Relaxed structures from a DFT study of Fe on In's site in In2O3 (Ia-3)

They can include metastable forms and reference structures, such as a clean host or a free molecule. Learned potentials proposed many of the starting structures, and made any amorphous part.

A periodic cell (FeIn31O48, charge +3, atomic moments summing to 2 μB), relaxed in r2SCAN with forces of up to 0.18 eV/Å left:
80
Lattice="0 0 -10.1568 0 10.1568 0 10.1568 0 0" pbc="T T T"
In 7.629 7.29 -10.152
In 5.086 0.014 -10.145
In 2.491 2.882 -10.138
In 2.57 7.985 -10.138
O 6.495 3.739 -9.18
O 1.428 6.491 -9.161
O 8.828 8.824 -9.177
O 3.41 1.199 -8.99
O 9.191 1.422 -8.825
O 0.955 3.704 -8.825
O 6.014 6.531 -8.835
O 6.398 0.983 -8.736
O 3.732 4.042 -8.732
O 8.803 6.062 -8.727
O 4.059 8.911 -8.686
O 1.537 9.312 -8.576
In 5.079 2.526 -7.948
In 0.005 7.608 -7.923
In 2.204 5.077 -7.619
In 7.265 5.083 -7.618
Fe 2.902 10.155 -7.619
In 7.967 10.155 -7.619
In 0.005 2.55 -7.316
In 5.079 7.627 -7.293
O 1.537 0.843 -6.661
O 4.059 1.24 -6.557
O 8.8 4.094 -6.51
O 3.731 6.112 -6.509
O 6.397 9.172 -6.505
O 6.013 3.623 -6.407
O 0.956 6.453 -6.416
O 9.188 8.732 -6.414
O 3.409 8.956 -6.248
O 8.828 1.331 -6.063
O 1.426 3.665 -6.077
O 6.49 6.417 -6.056
In 2.569 2.172 -5.102
In 7.63 2.865 -5.087
In 10.149 5.047 -5.079
In 5.079 5.095 -5.069
In 2.493 7.27 -5.099
In 7.619 7.94 -5.069
In 0.027 10.116 -5.084
In 5.087 10.137 -5.093
O 6.505 1.329 -4.135
O 3.655 3.734 -4.13
O 8.743 6.412 -4.106
O 1.444 8.802 -4.088
O 0.991 1.405 -3.794
O 4.078 6.533 -3.751
O 3.752 0.95 -3.707
O 9.182 3.644 -3.744
O 6.42 4.105 -3.662
O 1.327 6.035 -3.659
O 6.025 8.723 -3.75
O 8.819 9.174 -3.649
In 5.083 2.543 -2.9
In 0.005 7.616 -2.854
In 7.275 -0.001 -2.543
In 2.869 5.08 -2.544
In 7.954 5.082 -2.543
In 2.22 10.155 -2.542
In 0.002 2.535 -2.23
In 5.083 7.614 -2.187
O 8.819 0.982 -1.434
O 1.327 4.117 -1.426
O 6.42 6.049 -1.423
O 3.753 9.207 -1.379
O 6.023 1.431 -1.334
O 4.074 3.622 -1.333
O 9.183 6.514 -1.336
O 0.991 8.75 -1.288
O 1.444 1.352 -0.996
O 8.744 3.747 -0.976
O 3.654 6.423 -0.956
O 6.506 8.826 -0.949
In 0.026 0.036 -0.001
In 7.622 2.211 -0.012
In 5.079 5.065 -0.013
In 10.151 5.115 -0.003

A periodic cell (FeIn31O48, charge -3), relaxed in r2SCAN with forces of up to 0.12 eV/Å left:
80
Lattice="0 0 -10.1568 0 10.1568 0 10.1568 0 0" pbc="T T T"
In 2.527 2.876 -10.152
In 0.059 0.024 -10.114
In 5.029 0.053 -10.133
In 7.609 7.304 -10.147
In 2.564 8.02 -10.093
O 6.487 3.75 -9.191
O 1.429 6.429 -9.189
O 8.759 8.839 -9.19
O 3.531 1.329 -9.145
O 9.185 1.441 -8.822
O 0.952 3.669 -8.83
O 6.017 6.541 -8.822
O 6.42 0.994 -8.738
O 3.731 4.123 -8.734
O 8.805 6.073 -8.728
O 4.096 8.88 -8.743
O 1.419 9.224 -8.675
In 5.022 2.507 -7.964
In 0.047 7.66 -7.965
Fe 2.922 0.009 -7.622
In 7.952 0.005 -7.623
In 2.186 5.083 -7.622
In 7.259 5.084 -7.623
In 0.05 2.507 -7.282
In 5.022 7.661 -7.282
O 1.425 0.941 -6.576
O 4.099 1.288 -6.504
O 8.805 4.09 -6.522
O 3.73 6.045 -6.511
O 6.421 9.177 -6.505
O 6.016 3.626 -6.425
O 0.953 6.497 -6.417
O 9.185 8.725 -6.425
O 8.762 1.327 -6.055
O 1.428 3.739 -6.054
O 6.489 6.417 -6.057
O 3.533 8.838 -6.097
In 2.565 2.148 -5.154
In 7.609 2.863 -5.099
In 5.068 5.078 -5.089
In 10.143 5.07 -5.09
In 2.53 7.289 -5.093
In 7.612 7.959 -5.083
In 0.061 10.144 -5.134
In 5.029 10.113 -5.113
O 6.49 1.326 -4.132
O 3.641 3.72 -4.138
O 8.72 6.415 -4.112
O 1.415 8.811 -4.084
O 0.975 1.432 -3.776
O 9.172 3.651 -3.75
O 3.737 0.958 -3.668
O 6.409 4.105 -3.662
O 1.324 6.052 -3.657
O 4.099 6.499 -3.734
O 6.03 8.722 -3.745
O 8.817 9.199 -3.671
In 5.064 2.535 -2.901
In 10.146 7.635 -2.868
In 2.189 0.004 -2.546
In 7.272 0.003 -2.545
In 2.87 5.083 -2.544
In 7.942 5.083 -2.545
In 10.147 2.532 -2.223
In 5.064 7.63 -2.189
O 8.815 0.97 -1.419
O 4.099 3.664 -1.353
O 1.324 4.118 -1.43
O 6.408 6.059 -1.429
O 3.737 9.207 -1.426
O 6.029 1.441 -1.344
O 9.171 6.52 -1.339
O 0.973 8.736 -1.315
O 1.416 1.355 -1.009
O 8.72 3.751 -0.981
O 6.488 8.841 -0.956
O 3.642 6.446 -0.949
In 7.613 2.208 -0.007
In 5.068 5.089 -0.001
In 10.143 5.097 -0.001

A periodic cell (FeIn31O48, charge -3, atomic moments summing to 3.9 μB), relaxed in r2SCAN with forces of up to 0.11 eV/Å left:
80
Lattice="0 0 -10.1568 0 10.1568 0 10.1568 0 0" pbc="T T T"
In 0.001 5.082 -10.155
In 5.071 5.084 -10.154
In 7.614 7.283 -10.152
In 0.024 0.005 -10.134
In 5.059 0.01 -10.14
In 2.55 2.862 -10.148
In 2.552 7.995 -10.114
O 3.656 1.339 -9.195
O 6.494 3.74 -9.191
O 1.432 6.421 -9.186
O 8.731 8.824 -9.189
O 9.185 1.435 -8.822
O 0.967 3.651 -8.823
O 6.045 6.512 -8.816
O 4.116 8.755 -8.819
O 6.43 0.974 -8.732
O 3.737 4.119 -8.729
O 8.82 6.054 -8.729
O 1.351 9.215 -8.701
In 5.049 2.511 -7.957
In 0.024 7.641 -7.965
In 7.96 0 -7.62
In 2.193 5.078 -7.618
In 7.271 5.077 -7.62
Fe 2.853 10.152 -7.628
In 0.023 2.515 -7.275
In 5.05 7.644 -7.283
O 1.335 0.948 -6.527
O 8.819 4.099 -6.512
O 3.736 6.04 -6.509
O 6.429 9.183 -6.506
O 4.106 1.391 -6.433
O 6.042 3.643 -6.424
O 0.967 6.504 -6.417
O 9.183 8.719 -6.418
O 6.497 6.413 -6.051
O 8.723 1.331 -6.049
O 1.433 3.738 -6.049
O 3.653 8.818 -6.048
In 2.553 2.158 -5.129
In 7.612 2.874 -5.087
In 0.002 5.075 -5.084
In 5.071 5.072 -5.086
In 2.55 7.294 -5.091
In 7.612 7.956 -5.081
In 5.058 10.146 -5.102
In 0.02 10.152 -5.103
O 6.5 1.333 -4.114
O 3.643 3.727 -4.122
O 8.727 6.413 -4.111
O 1.422 8.813 -4.099
O 0.974 1.428 -3.751
O 3.738 0.962 -3.652
O 9.185 3.651 -3.743
O 6.413 4.105 -3.655
O 1.338 6.052 -3.655
O 4.108 6.496 -3.737
O 6.046 8.725 -3.74
O 8.821 9.19 -3.658
In 5.068 2.532 -2.89
In 0 7.623 -2.876
In 2.194 -0.001 -2.541
In 7.275 -0.001 -2.541
In 2.879 5.077 -2.542
In 7.952 5.078 -2.542
In 0.002 2.534 -2.205
In 5.072 7.621 -2.195
O 8.822 0.967 -1.424
O 1.338 4.108 -1.423
O 6.414 6.048 -1.429
O 3.739 9.189 -1.438
O 6.046 1.427 -1.345
O 4.108 3.657 -1.346
O 9.184 6.508 -1.339
O 0.973 8.73 -1.328
O 1.425 1.342 -0.983
O 8.727 3.742 -0.975
O 3.644 6.428 -0.96
O 6.503 8.822 -0.967
In 7.612 2.198 -0.003

A periodic cell (FeIn31O48, atomic moments summing to 4.8 μB), relaxed in r2SCAN:
80
Lattice="0 0 -10.1568 0 10.1568 0 10.1568 0 0" pbc="T T T"
In 7.62 7.279 -10.153
In 0.028 0.014 -10.138
In 5.059 0.006 -10.135
In 2.535 2.866 -10.141
In 2.556 7.987 -10.131
O 6.492 3.731 -9.185
O 1.427 6.442 -9.186
O 8.76 8.821 -9.19
O 3.572 1.279 -9.102
O 9.189 1.427 -8.817
O 0.965 3.663 -8.817
O 6.036 6.512 -8.821
O 4.077 8.789 -8.776
O 6.417 0.972 -8.734
O 3.734 4.095 -8.731
O 8.816 6.057 -8.729
O 1.41 9.254 -8.669
In 5.061 2.519 -7.952
In 0.025 7.637 -7.96
Fe 2.875 -0.001 -7.621
In 7.963 -0.001 -7.62
In 2.193 5.078 -7.62
In 7.269 5.078 -7.62
In 0.024 2.519 -7.279
In 5.059 7.636 -7.289
O 1.41 0.902 -6.571
O 4.077 1.367 -6.465
O 8.815 4.099 -6.51
O 3.734 6.06 -6.509
O 6.417 9.183 -6.507
O 6.036 3.644 -6.418
O 0.965 6.492 -6.423
O 9.188 8.728 -6.423
O 8.761 1.334 -6.051
O 1.428 3.714 -6.053
O 6.492 6.424 -6.054
O 3.572 8.876 -6.138
In 2.556 2.168 -5.108
In 7.621 2.875 -5.086
In -0.001 5.071 -5.083
In 5.075 5.082 -5.081
In 2.535 7.29 -5.1
In 7.615 7.96 -5.079
In 0.028 10.141 -5.101
In 5.059 10.149 -5.106
O 6.498 1.336 -4.124
O 3.652 3.731 -4.12
O 8.73 6.418 -4.112
O 1.431 8.81 -4.098
O 0.975 1.42 -3.762
O 3.74 0.958 -3.666
O 9.187 3.65 -3.741
O 6.419 4.108 -3.657
O 1.34 6.046 -3.663
O 4.102 6.514 -3.745
O 6.033 8.733 -3.745
O 8.819 9.189 -3.659
In 5.076 2.535 -2.89
In 0.003 7.618 -2.878
In 2.198 0 -2.541
In 7.27 0 -2.542
In 2.877 5.078 -2.541
In 7.961 5.078 -2.541
In 0.002 2.537 -2.206
In 5.075 7.62 -2.192
O 8.819 0.967 -1.423
O 1.339 4.109 -1.421
O 6.419 6.048 -1.427
O 3.74 9.197 -1.418
O 6.034 1.421 -1.338
O 4.102 3.642 -1.338
O 9.187 6.506 -1.343
O 0.975 8.735 -1.321
O 1.431 1.346 -0.983
O 8.731 3.737 -0.971
O 3.652 6.424 -0.964
O 6.498 8.819 -0.959
In 7.615 2.196 -0.004
In -0.001 5.085 0
In 5.076 5.074 -0.003

A periodic cell (FeIn31O48, charge +2, atomic moments summing to 2.9 μB), relaxed in r2SCAN with forces of up to 0.19 eV/Å left:
80
Lattice="0 0 -10.1568 0 10.1568 0 10.1568 0 0" pbc="T T T"
In 5.089 0.018 -10.15
In 7.632 7.285 -10.155
In 2.493 2.895 -10.149
In 2.568 7.985 -10.142
O 6.488 3.737 -9.179
O 1.426 6.493 -9.165
O 8.828 8.825 -9.179
O 3.413 1.202 -8.993
O 9.19 1.423 -8.823
O 0.954 3.7 -8.823
O 6.008 6.534 -8.837
O 6.397 0.982 -8.735
O 3.728 4.047 -8.729
O 8.799 6.061 -8.727
O 4.06 8.914 -8.688
O 1.539 9.315 -8.576
In 5.08 2.532 -7.95
In 0.001 7.602 -7.927
Fe 2.905 0.001 -7.621
In 7.97 0 -7.62
In 2.195 5.078 -7.62
In 7.263 5.077 -7.62
In 0.001 2.553 -7.313
In 5.078 7.624 -7.29
O 1.536 0.845 -6.658
O 4.057 1.239 -6.558
O 8.798 4.094 -6.512
O 3.728 6.107 -6.51
O 6.397 9.174 -6.506
O 6.007 3.62 -6.401
O 0.954 6.455 -6.417
O 9.188 8.732 -6.417
O 3.415 8.951 -6.248
O 8.828 1.33 -6.059
O 1.426 3.664 -6.074
O 6.488 6.417 -6.061
In 2.566 2.17 -5.098
In 7.632 2.869 -5.084
In 10.145 5.048 -5.074
In 5.081 5.093 -5.065
In 2.493 7.262 -5.092
In 7.621 7.939 -5.067
In 0.025 10.116 -5.081
In 5.089 10.136 -5.091
O 6.506 1.33 -4.136
O 3.655 3.729 -4.13
O 8.734 6.409 -4.108
O 1.447 8.804 -4.09
O 0.992 1.405 -3.791
O 4.085 6.531 -3.751
O 3.754 0.947 -3.705
O 9.184 3.638 -3.746
O 6.42 4.106 -3.659
O 1.328 6.035 -3.66
O 6.028 8.725 -3.747
O 8.822 9.175 -3.651
In 5.086 2.546 -2.895
In 0.003 7.609 -2.862
In 2.216 0 -2.542
In 2.868 5.078 -2.541
In 7.958 5.078 -2.541
In 7.28 10.155 -2.542
In 0.002 2.545 -2.222
In 5.086 7.61 -2.188
O 8.821 0.98 -1.432
O 1.327 4.12 -1.424
O 6.42 6.05 -1.424
O 3.754 9.209 -1.381
O 6.028 1.428 -1.337
O 4.084 3.625 -1.332
O 9.185 6.518 -1.337
O 0.992 8.751 -1.29
O 1.448 1.351 -0.993
O 8.734 3.747 -0.976
O 3.656 6.427 -0.953
O 6.507 8.824 -0.945
In 0.024 0.04 -0.004
In 7.622 2.217 -0.016
In 5.081 5.061 -0.018
In 10.145 5.107 -0.009

A periodic cell (FeIn31O48, charge +2, net moment 3 μB), relaxed in HSE06:
80
Lattice="0 0 -10.1568 0 10.1568 0 10.1568 0 0" pbc="T T T"
In 7.628 2.172 -10.143
In 2.538 2.887 -10.11
O 8.905 8.931 -9.397
O 3.695 1.361 -9.205
O 6.523 3.735 -9.186
O 1.411 6.491 -9.19
O 9.392 1.252 -8.932
O 1.224 9.394 -8.907
O 0.954 3.696 -8.798
O 8.8 6.132 -8.765
O 6.047 6.53 -8.835
O 4.023 8.762 -8.804
O 6.49 0.969 -8.747
O 3.73 4.119 -8.726
In 5.098 2.565 -7.951
In 0.015 7.629 -7.987
In 2.886 0.049 -7.62
In 2.206 5.099 -7.594
In 7.277 5.103 -7.622
In 7.983 10.141 -7.632
In 0.048 2.539 -7.272
In 5.052 7.619 -7.281
O 1.36 0.955 -6.463
O 8.831 4.108 -6.532
O 3.733 6.064 -6.492
O 9.186 8.745 -6.494
O 6.421 9.183 -6.527
O 4.118 1.433 -6.428
O 6.063 3.668 -6.425
O 0.972 6.524 -6.425
O 8.761 1.356 -6.134
O 6.488 6.422 -6.067
O 3.626 8.832 -6.051
O 1.433 3.731 -6.04
In 5.077 0 -5.081
In 10.155 0 -5.081
In 2.564 2.207 -5.06
In 7.618 2.878 -5.105
In 5.077 5.078 -5.081
In 10.155 5.078 -5.081
In 2.537 7.278 -5.056
In 7.59 7.949 -5.102
O 6.529 1.324 -4.111
O 3.667 3.734 -4.095
O 8.722 6.425 -4.122
O 1.393 8.801 -4.029
O 0.968 1.411 -3.667
O 9.182 3.632 -3.737
O 6.421 4.092 -3.67
O 4.092 6.488 -3.737
O 6.036 8.723 -3.733
O 8.795 9.201 -3.698
O 3.733 0.973 -3.635
O 1.323 6.048 -3.629
In 5.102 2.537 -2.881
In 10.107 7.617 -2.889
In 7.947 5.057 -2.568
In 2.171 0.015 -2.53
In 2.877 5.053 -2.54
In 7.269 10.108 -2.542
In 10.139 2.526 -2.175
In 5.056 7.591 -2.211
O 6.13 1.393 -1.358
O 1.354 4.024 -1.396
O 6.425 6.037 -1.436
O 9.2 6.46 -1.364
O 3.665 9.188 -1.415
O 8.93 0.763 -1.254
O 4.107 3.627 -1.327
O 0.764 8.904 -1.23
O 8.743 3.665 -0.972
O 3.631 6.422 -0.976
O 6.46 8.795 -0.957
O 1.249 1.224 -0.763
In 7.617 7.269 -0.051
Fe -0.001 0 -0.002
In 5.077 0 -0.003
In 5.077 5.078 -0.003
In 10.155 5.078 -0.003
In 2.526 7.984 -0.019

A periodic cell (FeIn31O48, charge +1, net moment 4 μB), relaxed in HSE06 with forces of up to 0.14 eV/Å left:
80
Lattice="0 0 -10.1568 0 10.1568 0 10.1568 0 0" pbc="T T T"
In 7.644 2.176 -10.098
In 2.528 2.877 -10.129
O 8.861 8.906 -9.341
O 3.677 1.357 -9.201
O 6.514 3.743 -9.178
O 1.411 6.491 -9.188
O 1.212 9.396 -8.916
O 9.255 1.377 -8.835
O 0.964 3.7 -8.805
O 8.802 6.104 -8.755
O 6.046 6.532 -8.831
O 4.008 8.751 -8.817
O 6.431 0.962 -8.729
O 3.729 4.117 -8.732
In 5.085 2.559 -7.952
In 0.001 7.64 -7.995
In 2.874 0.043 -7.632
In 7.986 0.012 -7.63
In 2.198 5.099 -7.608
In 7.27 5.101 -7.616
In 0.009 2.542 -7.277
In 5.054 7.628 -7.287
O 1.351 0.96 -6.485
O 8.817 4.117 -6.511
O 3.733 6.059 -6.5
O 9.184 8.745 -6.477
O 6.424 9.188 -6.522
O 4.109 1.431 -6.425
O 6.056 3.663 -6.418
O 0.965 6.522 -6.437
O 8.75 1.349 -6.06
O 6.487 6.427 -6.062
O 3.637 8.831 -6.065
O 1.423 3.731 -6.045
In 5.077 0 -5.081
In 10.156 -0.001 -5.081
In 2.55 2.2 -5.064
In 7.619 2.879 -5.084
In 0 5.079 -5.081
In 5.077 5.078 -5.082
In 2.535 7.277 -5.077
In 7.605 7.956 -5.098
O 6.518 1.325 -4.096
O 3.667 3.729 -4.1
O 8.731 6.425 -4.116
O 1.405 8.809 -4.099
O 0.97 1.412 -3.686
O 9.189 3.635 -3.725
O 6.421 4.097 -3.662
O 4.098 6.493 -3.743
O 6.045 8.724 -3.738
O 8.803 9.196 -3.677
O 3.73 0.968 -3.639
O 1.338 6.04 -3.649
In 5.1 2.527 -2.875
In 10.146 7.614 -2.885
In 7.957 5.057 -2.554
In 2.884 5.056 -2.545
In 2.168 10.146 -2.529
In 7.278 10.112 -2.531
In -0.001 2.518 -2.167
In 5.069 7.597 -2.21
O 1.353 4.054 -1.406
O 6.425 6.038 -1.43
O 9.191 6.456 -1.357
O 3.722 9.194 -1.432
O 6.148 1.405 -1.344
O 4.109 3.624 -1.332
O 0.896 8.78 -1.324
O 8.943 0.756 -1.244
O 8.745 3.664 -0.974
O 3.641 6.415 -0.984
O 6.476 8.799 -0.96
O 1.294 1.252 -0.824
In 2.51 7.981 -0.062
In 5.077 0 -0.003
In -0.001 5.079 -0.003
In 5.077 5.077 -0.003
In 7.627 7.278 -0.035
Fe 10.153 10.153 -0.004

A periodic cell (FeIn31O48, net moment 5 μB), relaxed in HSE06:
80
Lattice="0 0 -10.1568 0 10.1568 0 10.1568 0 0" pbc="T T T"
In 2.525 2.868 -10.151
In 7.646 2.163 -10.143
O 8.798 8.858 -9.275
O 3.676 1.35 -9.191
O 6.511 3.728 -9.188
O 1.421 6.446 -9.194
O 9.271 1.357 -8.86
O 0.967 3.677 -8.809
O 6.052 6.509 -8.822
O 4.082 8.74 -8.818
O 1.297 9.273 -8.802
O 6.445 0.965 -8.737
O 3.731 4.108 -8.737
O 8.814 6.073 -8.743
In 5.087 2.543 -7.963
In 0.015 7.647 -7.996
In 2.868 0.008 -7.634
In 2.196 5.088 -7.616
In 7.277 5.084 -7.624
In 7.992 10.141 -7.649
In 0.008 2.525 -7.291
In 5.071 7.622 -7.281
O 1.349 0.967 -6.482
O 8.818 4.103 -6.512
O 3.735 6.053 -6.501
O 6.428 9.185 -6.515
O 4.108 1.422 -6.427
O 6.052 3.658 -6.423
O 0.97 6.512 -6.431
O 9.191 8.735 -6.449
O 8.739 1.341 -6.075
O 1.421 3.732 -6.05
O 6.497 6.42 -6.056
O 3.646 8.819 -6.056
In 5.077 0 -5.081
In 10.155 0 -5.081
In 2.542 2.196 -5.071
In 7.62 2.878 -5.087
In 5.077 5.078 -5.081
In 10.155 5.078 -5.081
In 2.534 7.278 -5.075
In 7.612 7.961 -5.091
O 6.508 1.337 -4.106
O 3.657 3.736 -4.106
O 8.734 6.424 -4.112
O 1.415 8.815 -4.086
O 0.964 1.421 -3.713
O 9.184 3.644 -3.73
O 6.419 4.103 -3.661
O 1.336 6.053 -3.65
O 4.102 6.498 -3.739
O 6.046 8.735 -3.735
O 8.805 9.189 -3.68
O 3.727 0.971 -3.647
In 5.083 2.534 -2.881
In 10.146 7.631 -2.871
In 2.162 0.016 -2.512
In 2.877 5.072 -2.538
In 7.959 5.068 -2.546
In 7.287 10.148 -2.528
In 10.139 2.509 -2.166
In 5.067 7.613 -2.199
O 8.857 0.883 -1.359
O 1.34 4.083 -1.419
O 6.423 6.048 -1.424
O 9.188 6.479 -1.353
O 3.709 9.191 -1.424
O 6.072 1.416 -1.344
O 4.102 3.647 -1.34
O 0.883 8.799 -1.301
O 8.734 3.71 -0.968
O 3.643 6.428 -0.974
O 6.478 8.806 -0.97
O 1.356 1.298 -0.886
In 5.077 0 -0.003
Fe 10.156 0 -0.003
In 5.077 5.078 -0.003
In 10.155 5.078 -0.003
In 7.63 7.288 -0.011
In 2.509 7.993 -0.018

A periodic cell (FeIn31O48, charge +3), relaxed in HSE06 with forces of up to 0.11 eV/Å left:
80
Lattice="0 0 -10.1568 0 10.1568 0 10.1568 0 0" pbc="T T T"
Fe 0.004 0.008 -10.154
In 7.637 2.166 -10.136
In 2.527 2.875 -10.116
O 8.903 8.942 -9.397
O 3.697 1.359 -9.208
O 6.52 3.73 -9.186
O 1.412 6.49 -9.196
O 9.399 1.254 -8.944
O 1.211 9.405 -8.908
O 0.95 3.698 -8.8
O 8.805 6.129 -8.763
O 6.054 6.526 -8.835
O 4.022 8.759 -8.812
O 6.489 0.964 -8.745
O 3.726 4.115 -8.73
In 0.02 7.637 -7.994
In 5.093 2.563 -7.95
In 2.876 0.043 -7.631
In 2.206 5.095 -7.595
In 7.283 5.1 -7.624
In 7.99 10.132 -7.642
In 0.041 2.528 -7.283
In 5.055 7.622 -7.288
O 1.357 0.951 -6.462
O 8.831 4.101 -6.528
O 3.733 6.065 -6.493
O 9.19 8.742 -6.492
O 6.425 9.182 -6.526
O 4.114 1.429 -6.431
O 6.064 3.667 -6.425
O 0.972 6.522 -6.43
O 8.759 1.348 -6.133
O 6.488 6.422 -6.067
O 3.63 8.831 -6.058
O 1.428 3.727 -6.044
In 5.078 0 -5.081
In 2.562 2.208 -5.064
In 7.621 2.872 -5.103
In 5.077 5.078 -5.081
In 10.155 5.079 -5.08
In 2.532 7.282 -5.06
In 7.592 7.947 -5.097
In 10.154 10.155 -5.081
O 6.524 1.324 -4.104
O 3.666 3.734 -4.093
O 8.726 6.429 -4.117
O 1.396 8.807 -4.034
O 0.963 1.413 -3.666
O 9.181 3.634 -3.733
O 6.421 4.091 -3.669
O 4.09 6.489 -3.737
O 6.041 8.727 -3.732
O 8.798 9.201 -3.697
O 3.727 0.972 -3.637
O 1.323 6.054 -3.632
In 5.099 2.534 -2.875
In 10.116 7.627 -2.873
In 7.947 5.061 -2.566
In 2.163 0.018 -2.521
In 2.87 5.056 -2.538
In 7.282 10.114 -2.532
In 10.131 2.518 -2.168
In 5.062 7.593 -2.212
O 6.13 1.397 -1.351
O 1.348 4.025 -1.399
O 6.427 6.042 -1.432
O 9.199 6.458 -1.36
O 3.67 9.193 -1.418
O 8.941 0.761 -1.255
O 4.1 3.631 -1.327
O 0.771 8.897 -1.223
O 8.742 3.667 -0.966
O 3.632 6.427 -0.977
O 6.46 8.799 -0.958
O 1.248 1.212 -0.752
In 5.077 5.08 -0.003
In 10.155 5.079 -0.003
In 7.627 7.285 -0.044
In 2.514 7.991 -0.031
In 5.078 10.155 -0.003

A periodic cell (FeIn31O48, charge +3, net moment 4 μB), relaxed in HSE06 with forces of up to 0.12 eV/Å left:
80
Lattice="0 0 -10.1568 0 10.1568 0 10.1568 0 0" pbc="T T T"
In 7.639 2.149 -10.137
In 2.533 2.889 -10.109
O 8.917 8.916 -9.392
O 3.703 1.37 -9.203
O 6.515 3.702 -9.188
O 1.412 6.495 -9.193
O 9.399 1.241 -8.922
O 1.233 9.402 -8.914
O 0.948 3.698 -8.795
O 8.805 6.136 -8.779
O 6.045 6.502 -8.816
O 4.006 8.771 -8.825
O 6.494 0.939 -8.717
O 3.726 4.123 -8.726
In 5.093 2.572 -7.952
In 0.024 7.63 -7.988
In 7.312 5.069 -7.697
In 2.883 0.065 -7.63
In 2.193 5.094 -7.598
In 8.018 10.122 -7.65
In 0.044 2.542 -7.27
In 4.965 7.598 -7.349
O 1.372 0.964 -6.46
O 8.819 4.114 -6.532
O 3.739 6.061 -6.487
O 9.202 8.756 -6.484
O 6.426 9.025 -6.547
O 4.155 1.43 -6.427
O 6.056 3.77 -6.429
O 0.977 6.522 -6.426
O 8.749 1.353 -6.137
O 6.526 6.461 -6.066
O 3.626 8.833 -6.065
O 1.427 3.728 -6.039
In 0.011 0.018 -5.074
In 2.557 2.204 -5.057
In 7.619 2.889 -5.102
In 0.004 5.076 -5.077
In 5.012 5.056 -5.051
In 2.524 7.286 -5.052
In 5.056 10.134 -5.062
In 7.662 7.99 -5.043
O 6.517 1.321 -4.133
O 3.648 3.727 -4.085
O 8.723 6.43 -4.121
O 1.395 8.807 -4.027
O 0.965 1.418 -3.662
O 9.173 3.639 -3.735
O 6.41 4.105 -3.682
O 4.093 6.494 -3.74
O 6.052 8.728 -3.733
O 8.814 9.224 -3.675
O 3.729 0.975 -3.64
O 1.326 6.049 -3.63
In 5.097 2.534 -2.879
In 10.124 7.615 -2.879
In 7.947 5.052 -2.557
In 2.165 0.022 -2.525
In 2.866 5.058 -2.526
In 7.271 10.121 -2.531
In 10.136 2.531 -2.169
In 5.057 7.594 -2.204
O 6.131 1.397 -1.356
O 1.351 4.026 -1.393
O 6.427 6.037 -1.425
O 9.202 6.458 -1.37
O 3.664 9.194 -1.421
O 4.105 3.628 -1.33
O 8.922 0.758 -1.238
O 0.761 8.915 -1.233
O 8.739 3.66 -0.963
O 3.633 6.427 -0.98
O 6.456 8.796 -0.956
O 1.242 1.234 -0.761
In 7.623 7.275 -0.058
Fe 0.006 0.001 -0.002
In 5.074 0.005 -0.01
In 0.005 5.079 -0.01
In 5.069 5.07 -0.013
In 2.51 7.99 -0.037

A periodic cell (FeIn31O48, charge -3), relaxed in HSE06:
80
Lattice="0 0 -10.1568 0 10.1568 0 10.1568 0 0" pbc="T T T"
In 7.674 2.139 -10.139
O 8.804 8.838 -9.254
O 3.67 1.338 -9.197
O 6.517 3.718 -9.195
O 1.433 6.422 -9.204
O 9.249 1.349 -8.852
O 0.971 3.662 -8.82
O 6.063 6.505 -8.829
O 4.098 8.731 -8.831
O 1.315 9.241 -8.809
O 6.431 0.954 -8.734
O 3.738 4.098 -8.741
O 8.826 6.056 -8.745
In 5.09 2.53 -7.97
In 0.029 7.665 -8.02
In 8.014 10.124 -7.679
In 2.852 10.15 -7.656
In 2.197 5.082 -7.628
In 7.287 5.073 -7.636
In 0.002 2.502 -7.315
In 5.08 7.622 -7.293
O 1.347 0.962 -6.497
O 8.824 4.09 -6.519
O 3.743 6.05 -6.511
O 6.435 9.18 -6.521
O 4.106 1.417 -6.43
O 6.059 3.647 -6.424
O 0.973 6.507 -6.44
O 9.199 8.72 -6.435
O 8.74 1.328 -6.07
O 1.426 3.729 -6.061
O 6.506 6.41 -6.064
O 3.648 8.815 -6.068
In 2.539 2.188 -5.077
In 7.63 2.866 -5.087
In 0.003 5.072 -5.086
In 5.081 5.072 -5.086
In 2.532 7.279 -5.086
In 7.623 7.956 -5.095
In 0.003 10.151 -5.086
In 5.081 10.151 -5.086
O 6.514 1.329 -4.104
O 3.656 3.734 -4.109
O 8.736 6.416 -4.112
O 1.422 8.817 -4.103
O 3.727 0.964 -3.651
O 0.963 1.425 -3.737
O 9.189 3.637 -3.732
O 6.419 4.095 -3.661
O 1.338 6.055 -3.654
O 4.103 6.497 -3.748
O 6.056 8.727 -3.743
O 8.815 9.183 -3.676
In 5.082 2.523 -2.88
In 0.003 7.643 -2.857
In 2.148 0.02 -2.493
In 2.875 5.071 -2.537
In 7.965 5.063 -2.544
In 7.31 10.151 -2.516
In 10.133 2.479 -2.153
In 5.072 7.614 -2.202
O 8.847 0.904 -1.364
O 1.336 4.089 -1.427
O 6.424 6.047 -1.431
O 9.191 6.483 -1.352
O 3.732 9.19 -1.439
O 6.064 1.414 -1.341
O 4.099 3.64 -1.343
O 0.913 8.795 -1.32
O 8.729 3.723 -0.968
O 3.646 6.426 -0.978
O 6.492 8.806 -0.976
O 1.358 1.306 -0.918
In 2.511 2.843 -0.008
In 0.003 5.072 -0.008
In 5.081 5.072 -0.008
In 7.651 7.301 -0.008
In 2.488 8.006 -0.034
Fe 0.003 10.151 -0.008
In 5.081 10.151 -0.008
